crystal, symmetry, method, volume [Å³/atom], observed
Hf2GeO6, I41/a, DFT-r2SCAN, 10.7, -
delafossite silver cobalt oxide, "R-3m, rhombohedral", DFT-r2SCAN, 10.9, -
Na3B7O12, I-43d, DFT-r2SCAN, 11.1, Na3B7O12 (P-1): volume = 10.55 Å³/atom (diffraction)
Si(BO3)Cl, "Cc, monoclinic", r2SCAN+rVV10, 16.2, -
CaMn2O5, C2/m, r2SCAN+U, 10.7, -
STO, "R-3c, rhombohedral", r2SCAN+rVV10, 11.8, SrTiO3 (Pm-3m): volume = 11.91 Å³/atom (diffraction)
AcAlN2, "P2_1/c, monoclinic", r2SCAN+rVV10, 15.5, -
SrInGeH, P3m1, r2SCAN+rVV10, 21.6, -
RbLaS2, "R-3m, rhombohedral", r2SCAN+rVV10, 30.4, "volume = 30.54 Å³/atom (293 K, diffraction)"
Na2CoIrS4, "R-3m, rhombohedral", r2SCAN+rVV10, 16.8, -
Li2CuP, P63/mmc, DFT-r2SCAN, 13.4, "volume = 13.67 Å³/atom (150 K, diffraction)"
ordered BSe0.5S0.5, "R3m, rhombohedral", rev-vdW-DF2, 15.0, -
KTmS2, "R-3m, rhombohedral", DFT-r2SCAN, 25.0, "volume = 24.92 Å³/atom (293 K, diffraction)"
Sn2TeO7, C2221, DFT-r2SCAN, 11.7, -
NiIr2Zn, "P4/mmm, tetragonal", DFT-r2SCAN, 12.9, -
YbPtAl, "Pnma, orthorhombic", DFT-r2SCAN, 19.3, -